TaZn2 (P63/mmc), +1% biaxial strain in the (0001) plane; PBE; energy relative to the unstrained cell 2.446 meV/atom; mean in-plane stress, positive in tension 2.820 GPa
TaNbS2F4 (P4/mmm), -3% uniaxial strain along [100]; revPBE; density of states within about 0.2 eV of the Fermi level 0.417 states/eV per atom
cubic O6 Pb2 Sn1 Zr1 (Fm-3m); r²SCAN; electron effective mass 0.30 electron masses
tetragonal Al1 As1 Mn2 Sc1 (I4mm), spin-restricted; PBEsol; lattice constant a 3.754 Å; lattice constant c 10.53 Å; density 5.746 g/cm³; mean distance to the nearest neighbour 2.448 Å
double perovskite ScPb2SbO6; r²SCAN; lowest optical phonon at the zone centre (negative if imaginary) -137.5 cm⁻¹
hexagonal Mo2 Se8 Ta1 W1 (P-6m2); GFN1-xTB (tight binding); volume 19 Å³ per atom
2H-WSSe, +1% biaxial strain parallel to (0001); PET-OMat-S+D3(BJ) (machine-learned potential) (remark: without LO-TO splitting); highest zone-center phonon 417 cm⁻¹; vs measured: WSSe (P3m1): highest zone-centre phonon = 422 cm⁻¹ (film, 1 layer, 10 K, Raman)
Li3VF6 (P21/c); r²SCAN; largest spin moment on one atom 1.860 μB
rhombohedral ordered Mg0.5Zn0.5O (R3m), -2.25% biaxial strain parallel to (10-10); AM05; lowest optical phonon at the zone centre (negative if imaginary) 104.8 cm⁻¹
cubic O6 Pb2 Ru1 Zr1 (Fm-3m); PBEsol; formation energy -1.8 eV per atom
trigonal ordered AlAs0.5Sb0.5 (P3m1); LDA+SOC; lowest optical phonon at the zone centre (negative if imaginary) 51.71 cm⁻¹
rhombohedral Al4 C5 Hf1 Zr1 (R3m), +0.8% biaxial strain parallel to (0001); PBE; density of states within about 0.4 eV of the Fermi level 0.155 states/eV per atom; energy relative to the unstrained cell 2.208 meV/atom; mean in-plane stress, positive in tension 3.610 GPa
TaW2MoS8 (P3m1), -1.5% uniaxial strain along [1-100]; GFN1-xTB (tight binding) (remark: doubtful: it relaxed to a cell whose proportions differ from the given one's by over 8%); volume 17 Å³ per atom
orthorhombic N2 O1 Ti2 (Cmc21), under uniaxial strain of +1% in the [100] direction; PBEsol; lattice constant a 10.12 Å; lattice constant b 5.948 Å; lattice constant c 5.403 Å; density 2.855 g/cm³; mean distance to the nearest neighbour 1.845 Å; shortest distance from O to its first shell of neighbours 1.815 Å
monoclinic Ge1 Mg1 O6 Sc2 (P21/c), pressurized to 5 GPa; r²SCAN (remark: without LO-TO splitting); highest zone-center phonon 732 cm⁻¹
rock-salt tin telluride, -1% biaxial strain parallel to (001); PBEsol; volume 30 Å³ per atom; vs measured: unstrained SnTe (Fm-3m): volume = 31.45 Å³/atom (diffraction)
Pb2ZrGeN4 (Cm), at 10 GPa; PBEsol; hole mass (harmonic mean over directions) 0.653 m_e
anti-CdI2-type dititanium oxide (P-3m1), +1% biaxial strain parallel to (0001); r2SCAN+rVV10; density of states within about 0.2 eV of the Fermi level 0.333 states/eV per atom
cubic Ba2 O6 Sn1 Zr1 (Fm-3m), sheared by +2.4% between the [001] and [110] axes; r²SCAN; lowest optical phonon at the zone centre (negative if imaginary) 73.86 cm⁻¹; mean electronic relative permittivity 4.277; long-wavelength refractive index (mean over directions) 2.068
WMoS4, sheet; optB88-vdW; electron affinity 4.4 eV
monoclinic S1 Se1 Te2 Zn4 (Pm), pressurized to 1.5 GPa; HSE06@PBE; calculated band gap 1.7 eV
monoclinic Al2 Ga3 In1 Sb6 (Cm); PET-MAD-S 1.6 (machine-learned potential); shear modulus (Hill average) 27.57 GPa; Young's modulus (Hill average) 69.51 GPa; Poisson's ratio (Hill average) 0.261; Vickers hardness (empirical estimate) 4.163 GPa; longitudinal speed of sound in a polycrystal 4.087 km/s; transverse speed of sound in a polycrystal 2.325 km/s
trigonal Cl1 P1 Zr1 (P3m1), +1.6% biaxial strain parallel to (0001); PBE+D3(BJ); volume 23 Å³ per atom
LaYAl2O6 (R32), -0.8% uniaxial strain along [0001]; PBE; mean transverse strain 0.138 %
ZrCo6Ge6 (P6/mmm), +1.5% biaxial strain in the (0001) plane; LDA; density of states within about 0.4 eV of the Fermi level 0.748 states/eV per atom; energy relative to the unstrained cell 6.339 meV/atom; mean in-plane stress, positive in tension 5.223 GPa
orthorhombic Ge1 H2 Mg2 O5 (Imm2); PBE0@PBE; calculated band gap 6.3 eV
rutile tin dioxide; PBEsol; volume 12 Å³ per atom; vs measured: volume = 11.91 Å³/atom (diffraction)
monoclinic Au1 Cu1 O2 Tl2 (C2/m); PBE+U+D4 (remark: doubtful: it relaxed to a cell whose proportions differ from the given one's by over 8%); volume 21 Å³ per atom
tetragonal ordered MgS0.2Te0.8 (I4/mmm); PBE; hole mass (harmonic mean over directions) 0.539 m_e
trigonal ordered Cd0.5Hg0.5Te (P3m1), biaxially strained by +1.5% in the (0001) plane, cell otherwise fixed; HSE06; calculated smallest direct gap 0.270 eV
tetragonal Au6 Br1 Cl1 Cr2 O8 (P4mm); LDA; density 8.322 g/cm³; mean distance to the nearest neighbour 2.030 Å; lattice constant a 6.499 Å; lattice constant c 7.224 Å; mean distance from the Au site to its 6 nearest neighbours 2.657 Å
trigonal Cd2 Mg1 O3 (P3m1); RPBE; hole mass (harmonic mean over directions) 0.396 m_e